Simulation summary

[PBE+D3(BJ)] ordered Hf₀.₅Ti₀.₅S₂ [P3̄m1, #164], under biaxial strain of +2% in the (0001) plane, other dimensions fixed: theoretical smallest direct gap = 0.283 eV
[DFT-PBEsol] ordered Mg₀.₅Cd₀.₅Te [P3m1, #156], +0.75% (0001) biaxial strain: theoretical smallest direct gap = 1.261 eV
[HSE06@PBE] beta-Ge₃N₄: theoretical smallest direct gap = 3.261 eV
[DFT-PBE] ordered Ga₀.₅Al₀.₅N [P3m1, #156]: theoretical smallest direct gap = 2.428 eV
[HSE06@PBE] ordered Ge₀.₂₅Si₀.₇₅O₂ [C2/m, #12]: theoretical smallest direct gap = 5.542 eV
[DFT-PBEsol] Si₃GeN₄SeO [P1, #1], -0.75% (100) biaxial strain: theoretical smallest direct gap = 3.593 eV
[PBE0] ordered Hf₀.₂₅Zr₀.₇₅O₂ [Pmmm, #47], under 3 GPa: theoretical smallest direct gap = 5.809 eV
[PBE+D3(BJ)] ordered In₀.₅Ga₀.₅S [P6̄m2, #187]: theoretical smallest direct gap = 1.011 eV
[PBE0] NaBiF2Br2 [P4mm], on the lattice of NaBiF2Cl2: theoretical smallest direct gap = 3.434 eV
[PBE0@PBE] MgO [P4₂/mnm, #136], uniaxial strain ε = -2% along [001]: theoretical smallest direct gap = 5.872 eV; vs experiment: unstrained MgO (Fm-3m): band gap 7.7 eV (direct, optical)
[DFT-PBE] NaBiS2 [R-3m]: theoretical smallest direct gap = 1.644 eV; vs experiment: NaBiS2 (alloy, Fm-3m): band gap 1.4 eV (nanostructure, optical absorption)
[PBE0] 3C-SiC: theoretical smallest direct gap = 6.442 eV; vs experiment: smallest direct gap 6.0 eV (3C, 298 K)
[DFT (LDA)] rutile GeO₂ [P4₂/mnm, #136], +3% [110]/[001] shear strain: theoretical smallest direct gap = 1.972 eV; vs experiment: unstrained GeO2 (rutile, P42/mnm): optical gap 5.35 eV (direct-allowed transition)
[GLLB-SC] ordered Mg₀.₅Hg₀.₅S [R3m, #160], -1.5% (0001) biaxial strain: theoretical smallest direct gap = 1.894 eV
[rSCAN] antiperovskite Ca₃PbO [Pm3̄m, #221], under 1 GPa (remark: doubtful: the gap is so narrow that the bands may be crossed or inverted): theoretical smallest direct gap = 0.064 eV
[DFT-PBE] As2Se3, sheet, +0.8% uniaxial strain along a shortest lattice vector: theoretical smallest direct gap = 1.861 eV